* Co3CuInBi in P3m1: PBEsol+SOC density of electronic states g(E) within roughly 0.2 eV on either side of the Fermi level 0.830 states/eV per atom, maximum spin magnetic moment on a single atom 0.541 μ_B, maximum absolute site-resolved orbital moment m_orb 0.045 μ_B
* Mg2SbP3 in Cmc21: r2SCAN meta-GGA ΔHf -0.3 eV atom⁻¹
* C10H10AuN2Se8 in P-1: rVV10 frequency of the lowest Γ-point optical mode (negative values denote imaginary frequencies) 22.52 cm-1
* Lu2Cr2C3 in C2/m, +1.6% (100) biaxial strain, out-of-plane dimension fixed: r2SCAN meta-GGA average in-plane stress (σxx + σyy)/2 (tensile > 0) 5.883 GPa
* Sr5TaSb3O15 in P3m1: HSE06 hybrid DFT theoretical Eg 2.8 eV
* Pt2SiGe2 in R3m: r2SCAN meta-GGA D_calc 8.979 g cm⁻³, average nearest-neighbor distance ⟨dNN⟩ 2.383 Å, unit-cell edge length a 3.953 Å, unit cell dimension c 46.20 Å, mean bond length between the Pt site and its 4 nearest neighbours 2.452 Å
* Zr2Hf2S7Se in Cm: mBJ theoretical direct gap Eg,dir 1.076 eV
* Cd3Zn3S2Se4 in Cm: HSE06 hybrid DFT unit-cell edge length a 15.27 Å, unit-cell parameter b 4.116 Å, unit cell dimension c 9.829 Å, D_calc 5.091 g cm⁻³, average nearest-neighbor distance ⟨dNN⟩ 2.452 Å, angle between the a and c axes of the conventional cell 105.3 degrees
* AgMnS2 in P6_3/mmc, using the AgNiS2 cell parameters: PBEsol+DMFT long-time d-shell moment in the paramagnet (maximum over sites) 2.183 μ_B, largest instantaneous d-shell moment m_inst 2.612 μ_B
* IrAg2CuAl4 in P3m1: DFT (PBEsol) ΔHf -0.3 eV atom⁻¹
* ZnSiO3 in R32, -1.5% (0001) biaxial strain: SevenNet-l3i5 (machine-learned potential) strain energy Es 5.859 meV atom⁻¹, average in-plane stress (σxx + σyy)/2 (tensile > 0) -6.879 GPa
* MgBiSeS in R3m: DFT (PBEsol) ΔHf -0.6 eV atom⁻¹
* InGaZnO4 in R3m: mBJ electron band mass 0.33 mₑ [measured: InGaZnO4 (R-3m): electron mass = 0.2 m_e (Seebeck coefficient against carrier density)]
* ordered NbVSi2As1.5P0.5 in I4mm: DFT (PBEsol) ΔHf -0.6 eV atom⁻¹
* Sc2TaMn2 in Cmmm: DFT (PBEsol) frequency of the lowest Γ-point optical mode (negative values denote imaginary frequencies) 31.67 cm-1
* BaPt in P6_3/mmc: M11-L theoretical Eg 0.0 eV